Calculated properties

Task: estimate the an optimally tuned hybrid (PBE-based) result for sulvanite-type Cu₃TaTe₄.
Answer: tuned amount of Fock exchange in the short range 25.8 % and spread of the Wannier function used for tuning 3.24 Å²

Q: What does r2SCAN+rVV10 give for tetragonal Al₂BiP (I4̄2d)?
A: The density ρ is 4.81 g/cm3, the decomposition energy (negative if stable) is 66 meV atom⁻¹ and the cohesive energy per atom is 3.69 eV/atom.

Q: What does r2SCAN+rVV10 give for Ag5Cd3 (Cmmm)?
A: The incompressibility is 99 GPa.

Q: What does r2SCAN give for trigonal BaPtTeO₆(0001) (P312)?
A: The surface energy per unit area is 0.89 J m⁻².

Task: estimate the r2SCAN result for tetragonal ZrVN (P4/nmm) (no spin).
Answer: density ρ 6.78 g/cm3, cohesive energy per atom 6.41 eV/atom and total DOS at the Fermi energy 0.35 per eV per atom

Task: estimate the r2SCAN result for the (001) surface of Tb2Ir2Hg (C2/c).
Answer: surface energy per unit area 1.36 J m⁻²

Q: What does r2SCAN+rVV10 give for orthorhombic BaIn₂Sb₄ (Pnma)?
A: The shear modulus is 23 GPa and the Young modulus is 57 GPa.

Task: estimate the r2SCAN result for trigonal Sc₃₅IrSb₁₈P₁₈ (P3m1).
Answer: shear modulus 51 GPa and Young modulus 127 GPa

Task: estimate the r2SCAN result for monoclinic Ti₅Te₈ (C2/m).
Answer: density ρ 6.12 g/cm3, decomposition energy (negative if stable) -9 meV atom⁻¹, cohesive energy per atom 4.05 eV/atom and total DOS at the Fermi energy 0.36 per eV per atom

Task: estimate the r2SCAN result for orthorhombic ordered Hg₀.₂₅Cd₀.₇₅O (Pmn2₁).
Answer: incompressibility 94 GPa

Task: estimate the DD-r2SCANH with spin-orbit coupling result for BaHgSe2 (Pmc21).
Answer: calculated bandgap 1.73 eV
Experiment gives it a band gap of 1.56 eV (optical diffuse reflectance spectroscopy).

Q: What does r2SCAN give for trigonal Mg₅NbRh₆(101̄3) (P3̄m1)?
A: The surface energy per unit area is 2.05 J m⁻².

Q: What does r2SCAN give for monoclinic Sr₂TiRuO₆ (C2/m)?
A: The density ρ is 5.82 g/cm3, the decomposition energy (negative if stable) is -8 meV atom⁻¹, the cohesive energy per atom is 5.93 eV/atom and the total DOS at the Fermi energy is 0.20 per eV per atom.

Q: What does DD-r2SCANH with spin-orbit coupling give for monoclinic MgGa₂Te₂Se₂ (C2)?
A: The DD-r²SCANH Eg(min. direct) − Eg(fundamental) is 0.00 eV.

Task: estimate the r2SCAN result for Pt2Si (I4/mmm).
Answer: incompressibility 228 GPa

Q: What does r2SCAN give for monoclinic La₈ReZn₇C₈ (Cm)?
A: The net spin moment is 0.00 μ_B/atom.

Task: estimate the r2SCAN result for the (110) surface of ZrNbO4F (Cc).
Answer: surface energy per unit area 0.93 J m⁻²

Q: What does r2SCAN+rVV10 give for tetragonal BaCdPF (P4/nmm)?
A: The vertical energy spacing from the valence band edge to the next band below is 0.00 eV, the closest approach in energy of the top valence band to the next lower band around the VBM is 0.00 eV and the depth of the highest opposite-spin valence state below the valence band maximum is 0.00 eV.

Q: What does r2SCAN+U give for cubic Ni₂GeO₄(311) (Fd3̄m)?
A: The surface energy per unit area is 1.84 J m⁻².

Q: What does the study of a defect (r2SCAN+rVV10, against HSE06's band edges) give for Li on Zn's site in HgZn3Se4 (Pmn21)?
A: The defect formation energy for a midgap Fermi level, minimized over the allowed atomic chemical potentials is 0.06 eV.

Task: estimate the r2SCAN result for a dilute Ag solute in Fe2CoSn (F-43m).
Answer: ΔH_sol(Ag) 0.50 eV, Ag solution enthalpy at saturation 0.50 eV and lattice volume change per dissolved silver atom 9.4 Å^3

Task: estimate the HSE06 result for orthorhombic CuMgVO₄ (Cmcm).
Answer: calculated min. direct gap 2.87 eV

Task: estimate the r2SCAN+rVV10 result for monoclinic As₄S₄(110) (C2/c).
Answer: surface energy per unit area 0.16 J m⁻²

Task: estimate the r2SCAN result for monoclinic Nb₂NiP(001) (P2₁/m) (no spin).
Answer: work function 3.05 eV